DFT results

HgBa (space group Pm-3m), ε_biax = -1% in the (001) plane | PET-OMat-S (machine-learned potential) | strain-induced change in total energy: 1.076 meV per atom | average in-plane stress (σxx + σyy)/2 (tensile > 0): -0.462 GPa
Ru4GeC3 (space group R3m) | DFT-r2SCAN (remark: doubtful: it includes the strain energy of another functional's geometry) | formation enthalpy: 0.47 eV per atom
RhRu (space group C2/m), ε_biax = -0.8% in the (100) plane | DFT-PBE | a-axis lattice constant: 8.987 Å | length of lattice vector b: 2.670 Å | unit cell dimension c: 4.645 Å | mass per unit volume: 12.33 g/cc | average nearest-neighbor distance: 2.658 Å | shortest center-to-vertex distance in the Ru coordination polyhedron: 2.658 Å
CsCl-type PtSc | DFT-r2SCAN | mean atomic volume: 17.8 A^3/atom; vs measured: volume 17.45 Å³/atom (diffraction)
Sn2PbBaO6 (space group P4/mmm) | DFT-PBEsol | average electron effective mass: 0.23 m_0
NiFeMn (space group P3m1) | MEAM (force field) | second-order elastic constant C44: 43.63 GPa | VRH Poisson's ratio: 0.349 | longitudinal sound velocity vl (polycrystalline): 5.460 km/s | polycrystalline shear wave velocity: 2.631 km/s | Debye temperature from elastic constants: 387.4 K
TaZrCSi (space group R3m) | DFT-PBEsol | average DOS within approximately ±0.2 eV of the Fermi level: 0.616 states/eV per atom | average vF: 4.211 10⁵ m/s
GeSiN2O (space group Cm), +3% uniaxial deformation along [010] | HSE06@PBE | computed E_gap: 4.69 eV
Ti3NbSi2Ge2 (space group Pm) | DFT-PBE | shortest center-to-vertex distance in the Ge coordination polyhedron: 2.640 Å | largest Ge–ligand distance in the first coordination shell: 2.961 Å
zinc-blende gallium phosphide | DFT-PBE (remark: without LO-TO splitting) | ω_max(Γ): 345 cm-1; vs measured: highest zone-centre phonon 364.8 cm⁻¹ (far-infrared ellipsometry)
VMoS2Se2 (space group P3m1) | DFT-r2SCAN | computed E_gap: 0.00 eV
2H-silicon carbide (space group P63mc), under biaxial strain of +1.5% in the (0001) plane, other dimensions fixed | HSE06@PBE | computed minimum direct band gap: 4.878 eV; vs measured: unstrained SiC (3C, F-43m): smallest direct gap 6.0 eV (298 K)
orthorhombic NiMnGe | DFT-PBE | mean atomic volume: 13.0 A^3/atom
molybdenum monoboride (MoB) (space group I41/amd), under biaxial strain of +3% in the (100) plane, other dimensions fixed | DFT-r2SCAN | average nearest-neighbor distance: 2.124 Å | shortest center-to-vertex distance in the B coordination polyhedron: 1.875 Å | largest B–ligand distance in the first coordination shell: 1.915 Å
Pb6SSe5 (space group C2/m) | DFT-PBE (remark: doubtful) | harmonic average of the effective mass of holes over crystal directions: 0.133 m_0
TaBiCa2O6 (space group Pmm2) | DFT-PBEsol | lowest Γ-point phonon frequency excluding acoustic modes (imaginary reported as negative): -138.5 cm-1 | mean clamped-ion dielectric constant: 4.388 | static refractive index n(0) averaged over directions: 2.095
β-Si3N4 (space group P63/m), +1.2% biaxial strain in the (0001) plane | DFT-PBEsol | computed minimum direct band gap: 4.468 eV; vs measured: unstrained Si3N4 (c (cubic), Fd-3m): band gap 4.8 eV
CdB2CGe (space group Ima2), at 9 GPa | DFT-PBEsol | mean atomic volume: 12.3 A^3/atom
ordered Ta0.5Nb0.5C (space group P-6m2), ε_biax = -0.8% in the (0001) plane | PET-OMat-S (machine-learned potential) | mean atomic volume: 13.1 A^3/atom
MgRu6As2P2 (space group Amm2), -1% biaxial strain in the (001) plane | DFT-PBE | computed E_gap: 0.00 eV
hexagonal close-packed lanthanum, ε_biax = +3% in the (0001) plane | DFT (LDA) | a-axis lattice constant: 3.673 Å | unit cell dimension c: 5.764 Å | mass per unit volume: 6.849 g/cc | average nearest-neighbor distance: 3.578 Å | shortest center-to-vertex distance in the La coordination polyhedron: 3.578 Å | largest La–ligand distance in the first coordination shell: 3.673 Å; vs measured: unstrained La (α, P63/mmc): density 6.19 g/cm³
PtRhP2F2 (space group P3m1), under an applied pressure of 1.5 GPa | revPBE | computed E_gap: 0.00 eV
Al2Ga2InYAs6 (space group Cm) | MACE-MPA-0 (machine-learned potential) | mean atomic volume: 26.1 A^3/atom
Fe2SbO5 (space group I41/amd) | SCAN (remark: doubtful) | average DOS within approximately ±0.4 eV of the Fermi level: 0.284 states/eV per atom
AlGa2InSb4 (space group Cm) | DFT-PBEsol | mean atomic volume: 30.2 A^3/atom
MgCd2ZnO4 (space group Pm) | DFT-PBEsol | harmonic average of the effective mass of holes over crystal directions: 0.358 m_0
TiRuIrAl (space group P4mm), -1% uniaxial strain along [110] | PET-OMat-S (machine-learned potential) (remark: without LO-TO splitting) | ω_max(Γ): 398 cm-1
RuMo (space group P-6m2), ε_biax = +1.6% in the (0001) plane | DFT-PBE | computed E_gap: 0.00 eV; vs measured: unstrained Mo0.5Ru0.5 (alloy): band gap 0 eV (a metal, no gap)
wurtzite LiF (space group P63mc) | DFT-PBE | mean atomic volume: 10.3 A^3/atom; vs measured: LiF (Fm-3m): volume 8.17 Å³/atom (diffraction)
ZrTiS2Se2 (space group P3m1) | PBE+D3(BJ)-ATM | mean atomic volume: 21.5 A^3/atom
Bi4InAu3 (space group P-3m1), in the Au3InSn4 lattice | LAK | average DOS within approximately ±0.4 eV of the Fermi level: 0.370 states/eV per atom
chalcopyrite cadmium tin arsenide | MACE-MPA-0 (machine-learned potential) | second-order elastic constant C44: 19.30 GPa | VRH Poisson's ratio: 0.363 | longitudinal sound velocity vl (polycrystalline): 3.518 km/s | polycrystalline shear wave velocity: 1.633 km/s | Debye temperature from elastic constants: 177.4 K; vs measured: transverse speed of sound 2.06 km/s, Debye temperature 234.4 K (T to 0 K)